monoclinic BiCuO2 (space group C2/c) was studied in DD-r²SCANH with spin-orbit coupling, where its calculated bandgap energy equals 1.99 eV.
Within r²SCAN, perovskite GdGaO3 is found to have a calculated bandgap energy of 4.65 eV.
rhombohedral AcAlF6 (space group R-3) was studied in HSE06, where its calculated bandgap energy equals 10.24 eV.
In the lab, SnS2 (2H, P-3m1) shows a band gap of 2.2 eV (indirect). tetragonal SnS2 (space group P42/nmc) was studied in HSE06, where its calculated bandgap energy equals 2.04 eV.
pyrochlore Cd2Sb2O7 was studied in DD-r²SCANH with spin-orbit coupling, where its calculated bandgap energy equals 3.30 eV.
Within r²SCAN, monoclinic Ba3Ir2Ga (space group Cm) is found to have a calculated bandgap energy of 0.00 eV.
Within r²SCAN+rVV10, orthorhombic PbLu2Se4 (space group Pnma) is found to have a calculated bandgap energy of 1.94 eV.
In experiments on NbS2 (P63/mmc), the band gap is 0 eV (a metal, no gap). hexagonal NbS2 (space group P63/mmc) was studied in PBE, where its calculated bandgap energy equals 0.00 eV.
Within HSE06, rhombohedral CsLaTe2 (space group R-3m) is found to have a calculated bandgap energy of 2.21 eV.
When GeS (Pnma) is measured, the band gap is 1.65 eV. Within HSE06, α-GeS is found to have a calculated bandgap energy of 1.61 eV.
In experiments on TlV6S8 (phase not stated), the band gap is 0 eV (a metal, no gap). Within LDA, trigonal TlV6S8 (space group P-3) is found to have a calculated bandgap energy of 0.00 eV.
Experiment gives Ga2O3 (R-3c) a band gap of 5.1 eV (α, corundum). Within r²SCAN+rVV10, α-Ga2O3 (space group R-3c) is found to have a calculated bandgap energy of 3.59 eV.
Within HSE06, NaLaS2 (space group P2/m) is found to have a calculated bandgap energy of 2.82 eV.
monoclinic TlPb2Br4Cl3 (space group C2/m) was studied in r²SCAN+rVV10, where its calculated bandgap energy equals 1.91 eV.
Within HSE06, Sr2CuO2I (space group Pmmn) is found to have a calculated bandgap energy of 3.61 eV.
Within vdW-DF3-opt2, NaAs4O6Cl (space group P6/mmm) is found to have a calculated bandgap energy of 3.34 eV.
As measured, Mg0.5Zn0.5O (alloy) has a band gap of 4.5 eV (film). Within HSE06, tetragonal MgZnO2 (space group I41/amd) is found to have a calculated bandgap energy of 3.77 eV.
Within r²SCAN, monoclinic LaBi3O6 (space group P2/c) is found to have a calculated bandgap energy of 1.64 eV.
Experiment gives GaS (3-layer polytype, R3m) a band gap of 2.53 eV (nanostructure, optical). rhombohedral GaS (space group R3m) was studied in HSE06+D3, where its calculated bandgap energy equals 2.18 eV.
orthorhombic SnICl (space group Pnma) was studied in HSE06, where its calculated bandgap energy equals 3.15 eV.
Within HSE06, tetragonal CeCuAs2 (space group P4/nmm) is found to have a calculated bandgap energy of 0.00 eV.
orthorhombic PbSi2O5 (space group Pmn21) was studied in HSE06, where its calculated bandgap energy equals 5.29 eV.
tetragonal NbSiSb (space group P4/nmm) was studied in r²SCAN+rVV10, where its calculated bandgap energy equals 0.00 eV.
Measurements on MgSiAs2 (I-42d) find a band gap of 1.83 eV. chalcopyrite MgSiAs2 (space group I-42d) was studied in HSE06, where its calculated bandgap energy equals 1.80 eV.